| Formula | Space group | System | Method | Remark | Calculated minimum direct band gap [eV] | measured |
|---|---|---|---|---|---|---|
| CuAu-ordered GaAlN2 | - | under uniaxial strain of +3% in the [001] direction, other dimensions fixed | HSE06@PBE | - | 3.651 | - |
| MgZn5STe5 | No. 156 | cell parameters taken from CdZn5STe5 | HSEsol | - | 1.435 | - |
| SnSSe | No. 186 | - | DFT-LDA | - | 0.701 | - |
| wurtzite SiGe | P63mc | - | PW91 | - | 0.476 | - |
| Hf3GeO8 | No. 47 | - | HSE06@PBE | - | 3.370 | - |
| Zn6S5Se | No. 156 | +1.5% (0001) biaxial strain | GGA-PBE | - | 1.660 | - |
| InSc4Al2N7 | I4mm | - | GGA-PBE | - | 0.260 | - |
| spinel magnesium indium oxide | - | pressure: 1.5 GPa | HSE06@PBE | - | 3.515 | - |
| KLaC2O6 | No. 8 | -1.5% (001) biaxial strain | HSE06@PBE | doubtful | 7.699 | - |
| SiGe3O8 | C2 | - | PBE0@PBE | - | 6.460 | - |
| CsTlCl2 | No. 164 | - | PBE0@PBE | - | 5.375 | - |
| tantalum mononitride | No. 109 | (001)-plane biaxial strain: +2%, cell clamped out of plane | AM05 | - | 0.683 | - |
| CdZn2Se3 | No. 156 | ε_[11-20] = +0.5%, uniaxial | GLLB-SC | - | 1.636 | - |
| SbAsF6 | Pm | +5.4% shear strain between [100] and [010] | PBEsol+D3(BJ) | - | 4.975 | - |
| ZnCd2Hg3S3Te3 | No. 8 | - | PBE0 | - | 0.804 | - |
| VCoSi | F-43m | - | r²SCAN0 | doubtful: the run may have ended in a false, metastable or unconverged electronic or spin state | 2.984 | - |
| Sr2HgGa2O6 | No. 166 | - | PBE+D3 | - | 0.678 | - |
| CsRbYTlCl6 | No. 216 | - | PBE0 | - | 5.675 | - |
| AlSb | F-43m | -3.6% biaxial strain in the (001) plane | GW (G0W0@PBE) | - | 2.186 | unstrained AlSb (F-43m): smallest direct gap 2.3 eV |
| Zn2HfSnO6 | R3 | -0.5% uniaxial strain along [0001] | HSE06@PBE | - | 4.295 | - |
| SiGe3 | P-4m2 | -2% biaxial strain in the (001) plane | HSE | - | 1.316 | - |
| Ge2Si3C5 | No. 156 | +1.5% (0001) biaxial strain | HSE06@PBE | - | 4.207 | - |
| calcium cyanamide | No. 166 | under +1.5% shear between [0001] and [1-100] | PW91 | - | 4.349 | - |
| Na4BrCl3 | No. 221 | +1.5% (001) biaxial strain | HSE06@PBE | - | 6.034 | - |